Calculated properties

monoclinic As<sub>2</sub>TlO<sub>4</sub>F (space group C2/m) by SevenNet-0 (machine-learned potential) (remark: doubtful: it relaxed to a cell whose proportions differ from the given one's by over 8%) => volume 14.2 Å3/atom
tetragonal PtAg<sub>8</sub> (space group I4/mmm) by DFT-LDA => volume 15.9 Å3/atom
tetragonal Be<sub>2</sub>MgCdSe<sub>4</sub> (space group I-4) by r²SCAN => volume 21.7 Å3/atom
rhombohedral MoGeO<sub>2</sub> (space group R-3m) by SevenNet-0 (machine-learned potential) (remark: doubtful: it relaxed to a cell whose proportions differ from the given one's by over 8%) => volume 13.8 Å3/atom
PtAu (space group Pmma) by N12 => volume 16.2 Å3/atom
rhombohedral Ba<sub>2</sub>CaZn<sub>3</sub>O<sub>3</sub>S<sub>3</sub> (space group R3), under biaxial strain of -4.5% in the (0001) plane by GGA-PBEsol => volume 18.4 Å3/atom
trigonal Li<sub>6</sub>NBr<sub>3</sub> (space group P-3m1) by MACE-MPA-0 (machine-learned potential) => volume 16.7 Å3/atom; vs experiment: Li6NBr3 (Fm-3m): volume 17.59 Å³/atom (diffraction)
V2Sn (space group I4/mmm), +2% biaxial strain in the (100) plane by r²SCAN => volume 16.0 Å3/atom
hexagonal magnesium monosulfide (space group P6<sub>3</sub>mc) by r²SCAN => volume 22.7 Å3/atom; vs experiment: MgS (Fm-3m): volume 17.61 Å³/atom (diffraction)
monoclinic Tl<sub>2</sub>SnPbS<sub>3</sub> (space group Cm) by GGA-PBEsol => volume 26.4 Å3/atom
tetragonal HfTa<sub>5</sub>Sn<sub>2</sub> (space group P-4m2) by r2SCAN+D3(BJ)+SOC => volume 18.7 Å3/atom
cubic Ra<sub>2</sub>LaMoO<sub>6</sub> (space group Fm-3m) by SCAN+rVV10 => volume 16.2 Å3/atom